DFT results

Calculations on hexagonal Hf$_3$Pt$_2$PdAl$_3$ (No. 189) with SevenNet-l3i5 (machine-learned potential) yield an atomic volume of 17.6 Å3/atom. Calculations on orthorhombic ordered In$_{0.6}$Ga$_{0.4}$As$_{0.6}$Sb$_{0.4}$ (No. 44) (ε_[010] = -1.5%, uniaxial) with TM yield an atomic volume of 28.0 Å3/atom. With r²SCAN+rVV10, we obtain for trigonal Pb$_2$In$_2$S$_3$Po$_2$ (No. 164) (biaxial ε$_∥$ = +0.8%, (0001) plane) an atomic volume of 28.6 Å3/atom. Calculations on orthorhombic ordered Ta$_{1.5}$Nb$_{1.5}$W$_2$Mo$_2$ (No. 38) (Amm2 ordering, 33% unlike pairs) with r2SCAN yield an atomic volume of 16.6 Å3/atom. With PBEsol, we obtain for tetragonal Ti$_2$Ge (No. 140) an atomic volume of 15.8 Å3/atom. Calculations on orthorhombic Ca$_2$CdCuO$_4$ (No. 65) with r2SCAN yield an atomic volume of 13.0 Å3/atom. Calculations on tetragonal CsAgCdS$_2$ (No. 119) with PBEsol yield an atomic volume of 25.4 Å3/atom. Calculations on orthorhombic Ti$_4$Ru$_2$Fe$_4$Ir$_2$Zn$_3$Ga (No. 42) (at 2 gigapascals) with r2SCAN (remark: doubtful) yield an atomic volume of 13.5 Å3/atom. Calculations on monoclinic GeCu$_2$O$_4$ (No. 15) (biaxial ε$_∥$ = -1.5%, (110) plane) with MACE-MPA-0 (machine-learned potential) (remark: doubtful: it relaxed to a cell whose proportions differ from the given one's by over 8%) yield an atomic volume of 12.0 Å3/atom. Calculations on tetragonal CeCoNiAs$_2$ (No. 129) with r2SCAN yield an atomic volume of 16.0 Å3/atom. Calculations on tetragonal Au$_3$Ni$_4$Si (No. 123) (at 9 gigapascals) with PET-OMAD-S (machine-learned potential) yield an atomic volume of 12.3 Å3/atom. Calculations on tetragonal CaLiSeF (No. 129) with HSE06 yield an atomic volume of 17.1 Å3/atom. With PBEsol, we obtain for rhombohedral magnesium zirconate (MgZrO$_3$) (No. 167) an atomic volume of 12.0 Å3/atom. Calculations on RbLiAuBr4 (Pmmm) with MACE-MPA-0 (machine-learned potential) yield an atomic volume of 33.8 Å3/atom. With PET-MAD-S 1.6+D3(BJ) (machine-learned potential), we obtain for triclinic C$_{16}$H$_{11}$ClO (No. 1) (biaxial ε$_∥$ = -0.5%, (001) plane) an atomic volume of 10.1 Å3/atom. When unstrained C16H11ClO (P1) is measured, the volume is 10.22 Å³/atom (100 K, diffraction). With PET-OMAD-S (machine-learned potential), we obtain for hexagonal La$_3$TiSb$_5$ (No. 193) an atomic volume of 27.0 Å3/atom. Calculations on tetragonal Ta$_2$CrOs (No. 123) with r2SCAN yield an atomic volume of 15.3 Å3/atom. Calculations on monoclinic Ge$_2$PbC$_2$ (No. 12) with r2SCAN yield an atomic volume of 15.9 Å3/atom. Calculations on cubic Pd$_3$Al (No. 225) with LDA yield an atomic volume of 14.0 Å3/atom. With r2SCAN, we obtain for orthorhombic ZrTaMo$_4$ (No. 65) an atomic volume of 16.9 Å3/atom. Calculations on rokühnite (H$_4$FeO$_2$Cl$_2$) with vdW-DF-cx yield an atomic volume of 11.4 Å3/atom. In experiments on H4FeO2Cl2 (C2/m), the volume is 12.06 Å³/atom (diffraction). Calculations on Sn3Se4 (C2/m) with r2SCAN yield an atomic volume of 28.0 Å3/atom. With PBEsol, we obtain for orthorhombic ordered Mg$_{0.25}$Zn$_{0.75}$Se$_{0.5}$Te$_{0.5}$ (No. 35) an atomic volume of 26.2 Å3/atom. With MACE-MPA-0+D3(BJ) (machine-learned potential), we obtain for tetragonal Rb$_2$SCl$_4$ (No. 139) an atomic volume of 33.0 Å3/atom. With SevenNet-0+D3(BJ) (machine-learned potential), we obtain for orthorhombic Ag$_2$InF$_5$ (No. 63) (biaxial ε$_∥$ = +1%, (010) plane) an atomic volume of 18.2 Å3/atom. Calculations on zinc blende CaAs with PET-MAD-S 1.6 (machine-learned potential) yield an atomic volume of 37.3 Å3/atom. Experimentally, CaAs (P-62m) has a volume of 26.39 Å³/atom (diffraction). Calculations on Li6UO6 (R-3) with PBEsol yield an atomic volume of 11.4 Å3/atom. As measured, Li6UO6 (R-3m) has a volume of 11.35 Å³/atom (diffraction). With MS-B86bl, we obtain for C15 ZrFe$_2$ (No. 227) an atomic volume of 14.4 Å3/atom. Measurements on ZrFe2 (Fd-3m) find a volume of 14.83 Å³/atom (diffraction). Calculations on trigonal GeSn$_2$ (No. 164) with GFN1-xTB (tight binding) yield an atomic volume of 30.7 Å3/atom. With PBEsol, we obtain for cubic HfRuRhIn (No. 215) an atomic volume of 16.2 Å3/atom. Calculations on TaMoS2Te2 (R3m) with r²SCAN+D3(BJ) yield an atomic volume of 22.4 Å3/atom. With CHGNet 0.3.0 (machine-learned potential), we obtain for Sc6TeO12 (R-3) an atomic volume of 11.7 Å3/atom.